tetragonal Yb2CdS4 (I41/amd, tetragonal)
functional: hybrid DFT (HSE06)
DOS within ~0.4 eV of E_F: 0.532 states/eV per atom

tetragonal IrNi3CuAl5 (P4mm, tetragonal)
functional: DFT (r2SCAN)
DOS within ~0.4 eV of E_F: 0.319 states/eV per atom

L21 NbCo2Al
functional: DFT (r2SCAN)
DOS within ~0.4 eV of E_F: 0.244 states/eV per atom
degree of spin polarisation around E_F: 91.24 %
largest single-site spin moment (m_max): 1.179 μ_B
experiment: ordered moment = 0.67 μB (for Co)

hexagonal Ti7Nb3Ga3Sb3 (P-62m, hexagonal), neutral Sb vacancy (V_Sb), 32-atom supercell
functional: DFT-PBEsol
remark: doubtful: the average over energy may be far from the value at the Fermi level itself, and can even change the other way
DOS within ~0.4 eV of E_F: 0.942 states/eV per atom

tetragonal CaLa6Te8 (I4/mmm, tetragonal), neutral Ca-on-La antisite defect (Ca_La), 30-atom supercell
functional: DFT (r2SCAN)
remark: doubtful
DOS within ~0.4 eV of E_F: 0.427 states/eV per atom

hexagonal VSe2 (P-6m2, hexagonal)
functional: MS0
DOS within ~0.4 eV of E_F: 0.160 states/eV per atom
degree of spin polarisation around E_F: 55.52 %
largest single-site spin moment (m_max): 1.182 μ_B

CaYNi2As2 (P-3m1), neutral Ca vacancy, 24-atom cell
functional: mTASK
DOS within ~0.4 eV of E_F: 0.602 states/eV per atom

monoclinic Pt2SnSb3 (Pm, monoclinic), neutral Pt vacancy (V_Pt) (next to 4 Sb and 2 Sn), 24-atom supercell
functional: hybrid DFT (HSE06)
DOS within ~0.4 eV of E_F: 0.287 states/eV per atom

orthorhombic La2Ir4Ge3Si (C222, orthorhombic), Al-for-Ge substitution (Al_Ge) (4-fold site), substitution level 1/9
functional: DFT (r2SCAN)
DOS within ~0.4 eV of E_F: 0.508 states/eV per atom

tetragonal Mg12In3Bi (P4/mmm, tetragonal)
functional: r2SCAN+SOC
remark: doubtful
DOS within ~0.4 eV of E_F: 0.350 states/eV per atom

monoclinic Sr2NiAgAl4 (Pm, monoclinic)
functional: DFT (r2SCAN)
DOS within ~0.4 eV of E_F: 0.437 states/eV per atom

CoCuAl3 (R3m)
functional: DFT-PBEsol
DOS within ~0.4 eV of E_F: 0.716 states/eV per atom
degree of spin polarisation around E_F: -28.81 %
largest single-site spin moment (m_max): 0.887 μ_B